Computed values

| compound | symmetry | case | method | remark | result | experiment |
|---|---|---|---|---|---|---|
| CoRuTa<sub>4</sub> | P4/mmm | - | SevenNet-0 (machine-learned potential) | without LO-TO splitting | top zone-centre optical mode 172 cm^-1 | - |
| YYbAl<sub>2</sub>O<sub>6</sub> | P-3m1 | - | PBE0 | 4f levels left out | calculated E<sub>gap</sub> 6.2 eV | - |
| Th<sub>5</sub>Sb<sub>3</sub> | P6<sub>3</sub>/mcm | at a pressure of 2 GPa | DFT-r2SCAN | - | cell parameter a 9.331 Å; lattice constant c 6.377 Å; mass per unit volume 10.54 g cm⁻³; average distance from each atom to its closest neighbor 3.172 Å; shortest Th–X distance (X in the first shell) 3.166 Å; longest Th–X distance (X = first-shell neighbor) 3.394 Å | - |
| Mo<sub>2</sub>S<sub>3</sub>Se | P2/m | - | PBE+D3(BJ) | - | mass per unit volume 5.687 g cm⁻³; average distance from each atom to its closest neighbor 2.418 Å; cell parameter a 5.501 Å; lattice parameter b 3.179 Å; lattice constant c 12.26 Å; β angle of the conventional unit cell 90.49 degrees | - |
| sinoite (disilicon dinitride oxide) | - | - | DFT (LDA) | doubtful: it includes the strain energy of another functional's geometry | E<sub>f</sub> -2.0 eV per atom | formation enthalpy -888 kJ/mol (powder, 298.15 K, Knudsen-cell mass spectrometry) |
| Pb<sub>2</sub>SnHfO<sub>6</sub> | P4/mmm | - | SCAN | doubtful: it includes the strain energy of another functional's geometry | E<sub>f</sub> -2.2 eV per atom | - |
| CuAl<sub>4</sub> | Ccce | at a pressure of 5 GPa | DFT-PBEsol | - | cell parameter a 5.416 Å; lattice parameter b 10.68 Å; lattice constant c 5.414 Å; mass per unit volume 3.638 g cm⁻³; average distance from each atom to its closest neighbor 2.402 Å; shortest Al–X distance (X in the first shell) 2.402 Å | - |
| TaNbN<sub>2</sub> | P-6m2 | - | TPSS | - | electronic density of states near the Fermi level (within about 0.2 eV) 0.067 states/eV per atom | - |